Simulation summary

Q: What does hybrid DFT (HSE06) give for the (010) surface of ZnSnO3 in Pnc2 (15.6 Å film)?
A: The calculated smallest direct gap is 2.543 eV.
In the lab, bulk ZnSnO3 (R-3) shows a band gap of 3.7 eV (powder, optical absorption).

Q: What does HSEsol give for the (311) surface of CaF2 in Fm-3m (9.8 Å film)?
A: The calculated smallest direct gap is 7.842 eV.
Experiment gives bulk CaF2 (Fm-3m) a smallest direct gap of 12.1 eV (far-UV reflectance).

Q: What does DFT (PBEsol) give for the (11-20) surface of NaAg2TlSe2 in P-3m1 (6.7 Å film)?
A: The calculated smallest direct gap is 0.711 eV.

Q: What does hybrid DFT (HSE06) give for the Sr2SnO2S2(010) surface in C2/m (9.5 Å thin film)?
A: The calculated smallest direct gap is 2.642 eV.

Q: What does hybrid DFT (HSE06) give for the (100) surface of Tl2HgGeTe4 in I-42m (12.5 Å film)?
A: The calculated smallest direct gap is 1.262 eV.

Task: estimate the hybrid DFT (HSE06) result for the (11-20) surface of CdS in R3m (10.3 Å film).
Answer: calculated smallest direct gap 2.615 eV
In the lab, bulk CdS (hexagonal, P63mc) shows a band gap of 2.42 eV.

Q: What does DFT (PBEsol) give for the AgBiF4(101) surface in P4/mmm (6.5 Å thin film)?
A: The calculated smallest direct gap is 2.365 eV.

Task: estimate the DFT (r2SCAN) result for KYO2 in P63/mmc.
Answer: calculated smallest direct gap 4.856 eV

Task: estimate the N12-SX result for CuBSe2 in Pna21.
Answer: calculated smallest direct gap 2.974 eV

Task: estimate the DFT (LDA) result for the (100) surface of ZrTiGe2O8 in Cmm2 (9.6 Å film).
Answer: calculated smallest direct gap 1.052 eV

Q: What does hybrid DFT (HSE06) give for the (110) surface of Ba2AuSb in Fm-3m (8.6 Å film)?
A: The calculated smallest direct gap is 0.781 eV.

Task: estimate the MS-PBEl result for the Pb4CdS5(100) surface in I4/m (9.2 Å thin film).
Answer: calculated smallest direct gap 1.721 eV